We ran r2SCAN+rVV10 on Rb8SeSTe2 (space group P2/m, #10) (remark: doubtful) and found that its hole mass (harmonic mean over directions) is 2.691 m_e. We ran r2SCAN+D3(BJ) on Sb3AsS3 (space group R-3m) (+0.75% biaxial strain in the (0001) plane) and found that its volume is 25 Å³/atom. We ran PBEsol on the V-Ni-Cu compound VNi5Cu2 (space group I4/mmm, #139) and found that its volume is 11 Å³/atom. We ran HSE06+D3(BJ) on verbeekite (PdSe2) and found that its bulk modulus is 68 GPa. We ran HISS on CuNiO2 (space group I4122) and found that its volume is 10 Å³/atom. We ran r2SCAN on the Pt-Ag compound PtAg (space group R-3m, #166) ((0001) biaxial strain, ε = +1%) and found that its lattice constant a is 2.825 Å, its lattice constant c is 28.17 Å, its density is 15.50 g/cm³, its mean distance to the nearest neighbour is 2.825 Å, its shortest distance from Ag to its first shell of neighbours is 2.825 Å and its longest distance from Ag to its first shell of neighbours is 2.895 Å. We ran SevenNet-l3i5 (machine-learned potential) on Ba2TiO3F2 (space group P4/nmm) (remark: without LO-TO splitting) and found that its highest zone-center phonon frequency is 868 cm-1. When Al4N3P (space group Amm2, #38) is calculated with rSCAN (remark: doubtful: it includes the strain energy of another functional's geometry), the formation energy is -1.1 eV/atom. We ran HSE06 on CSe2 (space group Cmce, #64) (remark: doubtful: it includes the strain energy of another functional's geometry) and found that its formation energy is 0.7 eV/atom. We ran PBEsol on the Ca-Y compound Ca3Y (space group Cmmm, #65) and found that its density of states within about 0.2 eV of the Fermi level is 1.763 states/eV per atom, its mean Fermi velocity is 1.626 10⁵ m/s and its energy relative to the P4/nmm structure is 59.59 meV/atom. Experiment gives Cs3AuGe4 (Pmmn) a = 7.179, b = 12.993, c = 6.122 Å (on the paper's own axes). We ran r2SCAN on cesium gold germanide (Cs3AuGe4) (space group Pmmn, #59) and found that its lattice constant a is 7.262 Å, its lattice constant b is 13.15 Å, its lattice constant c is 6.158 Å, its density is 5.005 g/cm³ and its mean distance to the nearest neighbour is 2.968 Å. When the Rh-Ga compound Rh8Ga (space group I4/mmm, #139) is calculated with PET-OMat-S (machine-learned potential), the lowest optical phonon at the zone centre (negative if imaginary) is 123.5 cm⁻¹.